Calculated properties

AM05 predicts that CuAgZn2 (Fm-3m) has a volume of 13.8 Å³ per atom. DFT-r2SCAN predicts that CuNiO2 (C2/m) (ε_biax = +1% in the (001) plane) (remark: doubtful) has a volume of 9.6 Å³ per atom. AM05 gives Sc3S4 (I4/mmm) a volume of 19.1 Å³ per atom. DFT-HSE06 predicts that BaSr3Zn2 (P4mm) (-1% uniaxial strain along [001]) has a volume of 40.0 Å³ per atom. BEEF-vdW predicts that CaMg2Ga4 (I4/mmm) has a volume of 21.1 Å³ per atom. DFT-PBEsol gives W3Ta (Ama2) a volume of 16.4 Å³ per atom. PET-OMat-S (machine-learned potential) predicts that LuCoSi (P4/nmm) has a volume of 16.5 Å³ per atom. DFT-r2SCAN predicts that Ba2SrSO6 (Fm-3m) (at 1.5 GPa) has a volume of 13.5 Å³ per atom. SevenNet-l3i5 (machine-learned potential) gives Sr2GeS4 (P21/m) a volume of 25.9 Å³ per atom. rVV10 predicts that W4SeTe7 (Cm) (-1.6% uniaxial strain along [001]) has a volume of 25.8 Å³ per atom. PET-OMAD-S (machine-learned potential) gives copper scandium oxide (C2/m) a volume of 12.5 Å³ per atom. When CuScO2 (P63/mmc) is measured, the volume is 12.78 Å³/atom (200 K, diffraction). SevenNet-l3i5 (machine-learned potential) gives BaYLiAg (I4/mmm) a volume of 31.4 Å³ per atom. DFT-HSE06 predicts that MgCd4S5 (I-4) has a volume of 24.9 Å³ per atom. AM05 gives ordered AuAl0.5Ga0.5S2 (I-4) a volume of 20.6 Å³ per atom. DFT (LDA) predicts that Zr3S5Te (P3m1) (uniaxial strain ε = +1.5% along [11-20]) has a volume of 22.3 Å³ per atom. CHGNet 0.3.0 (machine-learned potential) predicts that rocksalt indium monotelluride (uniaxial strain ε = -3% along [111]) has a volume of 31.1 Å³ per atom. Experiment gives unstrained InTe (Fm-3m) a volume of 29.22 Å³/atom (diffraction). r2SCAN+SOC gives Hf2ZrAgN (P4/mmm) a volume of 17.3 Å³ per atom. HISS gives BaRaPdO3 (C2/c) a volume of 17.9 Å³ per atom. SG4 predicts that LiIrGa2 (Fm-3m) has a volume of 13.6 Å³ per atom. In the lab, it shows a volume of 13.53 Å³/atom (diffraction). DFT-PBEsol gives K2AgSb (Cmcm) a volume of 33.1 Å³ per atom. Experimentally, K2AgSb (C2221) has a volume of 33.97 Å³/atom (diffraction). DFT-r2SCAN gives ordered LiGaSe0.5Te1.5 (C2) a volume of 28.3 Å³ per atom. DFT-HSE06 gives CdPo (F-43m) a volume of 38.6 Å³ per atom. When it is measured, the volume is 37.01 Å³/atom (diffraction). DFT-PBEsol gives CsKHfF6 (P312) a volume of 22.9 Å³ per atom. r2SCAN+SOC predicts that ordered ZrAl0.5In0.5 (I4/mmm) has a volume of 20.6 Å³ per atom. optB88-vdW gives half-Heusler ZrCoSb a volume of 18.9 Å³ per atom. DFT-PBEsol predicts that Hf3N4 (Pnma) has a volume of 11.9 Å³ per atom. Experimentally, Hf3N4 (I-43d) has a volume of 10.75 Å³/atom (diffraction). r2SCAN+D3(BJ)-ATM predicts that YInO3 (Pnma) has a volume of 12.8 Å³ per atom. Experiment gives YInO3 (P63cm) a volume of 13.86 Å³/atom (diffraction). DFT (LDA) gives AlBN2 (P-4m2) (P = 2.5 GPa) a volume of 7.8 Å³ per atom. MACE-MPA-0 (machine-learned potential) gives HfNb3Se6 (R-3) a volume of 24.5 Å³ per atom. PBEsol+D3(BJ) gives Mg2PbS3 (P-3m1) (ε_biax = +2% in the (0001) plane) a volume of 19.8 Å³ per atom. HSE06+D3(BJ) predicts that ZrSe2I2 (C2/m) (+2% biaxial strain in the (001) plane) has a volume of 31.1 Å³ per atom. HISS+SOC gives Hf2CP (P63/mmc) a volume of 15.0 Å³ per atom.